{"compound": "ilmenite-type ZnTiO3", "space_group": "R-3", "method": "HSE06 hybrid DFT", "formation energy from the elements [eV per atom]": -2.5, "experiment": "formation enthalpy = -309.1 kcal/mol (298 K)"}
{"compound": "K2Na5O2Br3", "space_group": "I4/mmm, tetragonal", "method": "r2SCAN meta-GGA", "energy gain upon hole self-trapping [eV]": 0.68, "ε_STH − ε_VBM [eV]": 1.53}
{"compound": "GaP:Mg ([Mg] = 1×10¹³ cm⁻³, ε = +0.5%)", "method": "VASP (PBEsol)", "impurity binding energy [meV]": 43.7, "RMS radius [nm]": 2.57, "carrier freezeout temperature (Tfo) [K]": 50.3}
{"compound": "BAs:Be (N_Be = 10^19.7 cm⁻³, T_growth = 880 °C, anion share = 0.2)", "method": "VASP (PBEsol with hybrid band edges)", "log₁₀ of the valence-band hole concentration in cm⁻³": 19.70, "acceptor ionisation energy [eV]": 0.0474, "supersaturation Δμ [eV]": 0.252}
{"compound": "ZnAl2Se4", "space_group": "I-4", "method": "HSE06+D3", "atomic volume [A^3/atom]": 23, "experiment": "volume = 23.58 Å³/atom (diffraction)"}
{"compound": "RbGaTe2", "space_group": "I4/mcm, tetragonal", "method": "HSE06 hybrid DFT", "theoretical electronic band gap [eV]": 1.6}
{"compound": "TiC on 2.5 nm HfO2 and 0.7 nm SiO2, oxygen plane with 3 N, contact plane with 3 Al and 1 Ga", "method": "DFT (PBE)", "W_sep [J/m2]": 5.71}
{"compound": "HfS2", "space_group": "P63/mmc", "method": "r2SCAN+rVV10", "energy per unit area required to peel a layer from the bulk [meV/Å²]": 17.1}
{"compound": "GaAs:Be (N_Be = 10^16.2 cm⁻³, T_growth = 900 °C, anion share = 0.6)", "method": "Our DFT code (r2SCAN)", "acceptor ionisation energy [eV]": 0.0202, "log₁₀ solid solubility (cm⁻³)": 20.77}
{"compound": "MgO: MgO with 1 B, 1 C and 1 H added, and 1 O removed, in charge state +2, structure 86f74a", "method": "Our DFT code (PBEsol)", "ΔE vs. initial structure [eV]": -2.03}
{"compound": "YNb2N4", "space_group": "C2/m", "method": "r2SCAN, with faces that PET-OMat relaxed and DFT didn't", "E_form (5 nm NP, MLFF-only slab relaxation) [eV per atom]": -1.257}
{"compound": "BaWS4", "space_group": "I-4, tetragonal", "method": "DD-r2SCANH with spin-orbit coupling", "Eg^dir − Eg (DD-r2SCANH) [eV]": 0.34}
{"compound": "rutile VO2", "space_group": "P42/mnm", "method": "HSE06 hybrid DFT", "theoretical minimum direct band gap [eV]": 1.07}
{"compound": "Ce2Ni7RhP", "space_group": "Amm2", "system": "(010) surface", "method": "RPBE", "RPBE-calculated nitrogen adsorption energy ΔE_N* [eV]": -0.90}
{"compound": "CuCdI3", "space_group": "P3m1", "method": "optB86b-vdW", "formation energy from the elements [eV per atom]": -0.4}
{"compound": "B2SeS", "space_group": "P2/m, monoclinic", "method": "r2SCAN+rVV10", "volumetric mass density [g/cm^3]": 3.67, "signed distance to the hull of all other phases (positive above) [meV/atom]": 19, "cohesive energy Ec [eV per atom]": 4.94}